Calculated properties

With r2SCAN, we obtain for rhombohedral WCo3 (space group R-3m, #166) a magnetization M of 0.36 Bohr magnetons per atom.
With HSE06, we obtain for monoclinic Co3PdNi2 (space group P2/m, #10) a magnetization M of 1.41 Bohr magnetons per atom.
With HSE06, we obtain for monoclinic Ca4FeNi2C5 (space group C2/m, #12) (under biaxial strain of +3% in the (001) plane) (remark: not the ground state) a magnetization M of 0.25 Bohr magnetons per atom.
Calculations on ThCr2Ge2 (space group I4/mmm) (at 2.5 GPa) with r2SCAN yield a magnetization M of 0.00 Bohr magnetons per atom.
Calculations on B2 nickel monoxide with WC (remark: not the ground state) yield a magnetization M of 0.91 Bohr magnetons per atom.
With AK13, we obtain for monoclinic Ca2MnSbO6 (space group C2/m, #12) (+3.6% [001]/[010] shear strain) (remark: not the ground state) a magnetization M of 0.40 Bohr magnetons per atom.
With r2SCAN+SOC, we obtain for tetragonal ScCoC (space group P42/mmc, #131) (ferromagnetic order) (remark: doubtful) a magnetization M of 0.31 Bohr magnetons per atom.
Calculations on tetragonal TiCrAl6 (space group P4/mmm, #123) with TASK yield a magnetization M of 0.30 Bohr magnetons per atom.
Calculations on cubic caesium manganese chloride with HLE17 yield a magnetization M of 0.00 Bohr magnetons per atom.
With PBEsol, we obtain for trigonal PtRuF6 (space group P312, #149) (at the lattice parameters of NiRuF6) a magnetization M of 0.00 Bohr magnetons per atom.
With OFR2, we obtain for Zr2CrWTa4C8 (space group P-1) (+3% biaxial strain in the (001) plane) a magnetization M of 0.13 Bohr magnetons per atom.
Calculations on hexagonal FeCoSn (space group P63/mmc, #194) with WC yield a magnetization M of 1.00 Bohr magnetons per atom. As measured, FeCoSn (P63/mmc) has a saturation moment per atom of 0.8567 μB (polycrystal, 5 K, SQUID magnetometry).
Calculations on trigonal MnIr3Al2 (space group P-3m1, #164) with r2SCAN yield a magnetization M of 0.71 Bohr magnetons per atom.
With r2SCAN, we obtain for Fe3CoPt2 (space group P2/m) a magnetization M of 1.92 Bohr magnetons per atom.
With PBEsol+SOC, we obtain for rhombohedral Ca4Co3Ir3Pb2 (space group R-3m, #166) (under biaxial strain of +3% in the (0001) plane) a magnetization M of 0.32 Bohr magnetons per atom.
Calculations on trigonal SnVMoS6 (space group P3m1, #156) with r2SCAN+rVV10 yield a magnetization M of 0.12 Bohr magnetons per atom.